DFT results

LDA run on PdPtSe2 [C2/m] finished: density of states within about 0.2 eV of the Fermi level = 0.561 states/eV per atom
PW91 run on LiRu₃Si₂ [P6/mmm], same cell size and shape as YRu₃Si₂ finished: computed band gap = 0.0 eV
r2SCAN run on O₆Pb₂SbSc [P4/mmm], +1.2% biaxial strain parallel to (100) finished: hole mass (harmonic mean over directions) = 0.647 m_e, energy relative to the unstrained cell = 3.528 meV/atom, mean in-plane stress, positive in tension = 3.455 GPa
MACE-MPA-0 (machine-learned potential) run on L10 AuPd [P4/mmm] finished: volume = 17 Å³ per atom
PBE run on Co₃Mg₄PdRh₆ [P6₃/mmc] finished: lattice constant a = 8.244 Å, lattice constant c = 7.447 Å
SCAN run on MnO₆Sr₂Ti [P4/mmm], +1.6% equibiaxial strain in (001), other strain components zero (remark: not the ground state) finished: net moment = 0.3 μB per atom
r2SCAN run on InO₉P₃ [Cc], -1.5% biaxial strain parallel to (001) finished: longest distance from O to its first shell of neighbours = 1.593 Å, strain normal to the (001) plane = 1.078 %
PBE run on Cu3Al [Pmmn] finished: volume = 13 Å³ per atom
WC run on zinc-blende InP [F-43m] finished: volume = 25 Å³ per atom [experiment: volume 25.41 Å³/atom (diffraction)]
r2SCAN run on Ge₂HfO₈Zr [C222] (remark: doubtful) finished: hole mass (harmonic mean over directions) = 4.124 m_e
PW91 run on N₃Ti₂Zr [P3̄m1], at 7.5 GPa finished: density of states within about 0.2 eV of the Fermi level = 0.347 states/eV per atom
HSE06+D3(BJ) run on BiSbSe₃ [Cm] (remark: doubtful: the step to a band edge, which was taken from another method's bands, may not hold here) finished: computed smallest direct gap = 0.644 eV
HSE06 run on ScIn2YN4 [P3m1], -3% biaxial strain in the (11-20) plane finished: computed smallest direct gap = 1.752 eV
rev-vdW-DF2 run on Ge₂SbTe₅V [P3m1] finished: energy of formation = -0.1 eV per atom
r2SCAN run on K2NiF4-type F₄K₂Mn finished: volume = 16 Å³ per atom
LAK run on In5PAs3Sb [Cm] finished: mean electron mass = 0.04 electron masses
PBEsol run on LaH2F [P6/mmm], +1% uniaxial strain along [11-20] finished: lowest optical phonon at the zone centre (negative if imaginary) = 46.52 cm⁻¹, mean electronic relative permittivity = 3.986
PBEsol run on Nb₂PdS₆, sheet finished: work function = 5.7 eV
PBE+D3(BJ) run on Sb₂Te₃ [R3̄m], -3% biaxial strain parallel to (0001) finished: lattice constant a = 4.144 Å, lattice constant c = 30.83 Å, density = 6.806 g/cm³, mean distance to the nearest neighbour = 3.010 Å, shortest distance from Sb to its first shell of neighbours = 2.981 Å, longest distance from Sb to its first shell of neighbours = 3.128 Å [experiment: unstrained Sb2Te3 (R-3m): a = 4.25 Å, density 6.44 g/cm³ (298 K)]
vdW-DF run on PdCuNiSn [F-43m] finished: density of states within about 0.2 eV of the Fermi level = 0.592 states/eV per atom, mean Fermi velocity = 6.037 10⁵ m/s
PBE+D4+U run on CGaPr₃ [Pm3̄m] finished: net moment = 1.3 μB per atom
RPBE run on wurtzite InN [P6₃mc] finished: energy of formation = 0.1 eV per atom [experiment: formation enthalpy -4.8 kcal/mol (298 K)]
PET-MAD-S 1.6+D3(BJ) (machine-learned potential) run on InN₄Sc₂Y [R3m] finished: shear modulus (Hill average) = 124.1 GPa, Young's modulus (Hill average) = 303.3 GPa, elastic constant C11 = 363.2 GPa, elastic constant C12 = 95.98 GPa, elastic constant C13 = 85.44 GPa, elastic constant C33 = 375.3 GPa
PBE run on TiNbNi4Al2 [P4/mmm] finished: density = 6.781 g/cm³, mean distance to the nearest neighbour = 2.570 Å, lattice constant a = 4.194 Å, lattice constant c = 5.980 Å, mean distance from the Ni site to its 8 nearest neighbours = 2.575 Å
PBEsol run on Li₂Pb [Fm3̄m] (remark: doubtful) finished: density of states within about 0.2 eV of the Fermi level = 0.626 states/eV per atom
r²SCAN+rVV10 run on AlGa₂N₂Sb [P3m1] finished: volume = 16 Å³ per atom
MS2 run on Tl3AsSe3 [R3m], at 2 GPa finished: computed smallest direct gap = 0.270 eV [experiment: Tl3AsSe3 (R3m) at ambient pressure: band gap 1.3 eV]
PBE+D3(BJ) run on AlBr₂N₂Nb [Pm], +1% biaxial strain parallel to (100) finished: longest distance from N to its first shell of neighbours = 1.998 Å, strain normal to the (100) plane = -0.432 %
PBE run on Pd2NiGa [Pmm2] finished: energy of formation = -0.3 eV per atom
PBEsol run on HgMgO₁₀ [C2/m] finished: density = 4.766 g/cm³, mean distance to the nearest neighbour = 1.656 Å, lattice constant a = 7.310 Å, lattice constant b = 5.421 Å, lattice constant c = 6.942 Å, β of the conventional cell = 102.9 °
rev-vdW-DF2 run on SnGeSc2Te5 [R3m] finished: volume = 30 Å³ per atom
r2SCAN run on Fe₂O₄Y [C2] finished: largest spin moment on one atom = 3.950 μB